Q: What does r²SCAN give for nickel tungstate (space group No. 13) (+3% [100] uniaxial strain, lateral dimensions fixed) (remark: not the ground state; without LO-TO splitting)?
A: The top optical phonon is 856 cm⁻¹.
Experiment gives unstrained NiWO4 (monoclinic wolframite, P2/c) a highest zone-centre phonon of 892 cm⁻¹ (single crystal, 300 K, polarized Raman scattering).

Q: What does PBEsol give for TiNbNi$_2$Si$_4$ (space group No. 10) (remark: doubtful: it includes the strain energy of another functional's geometry)?
A: The energy of formation is -0.53 eV per atom.

Task: estimate the HSE06 result for ZrTiO4 (space group Pc).
Answer: calculated smallest direct gap 4.557 eV
As measured, ZrTiO4 (alloy, Pbcn) has a band gap of 3.65 eV (diffuse reflectance at room temperature).

Task: estimate the GFN1-xTB (tight binding) result for Ag5FI4 (space group I4/mmm) (remark: without LO-TO splitting).
Answer: top optical phonon 169 cm⁻¹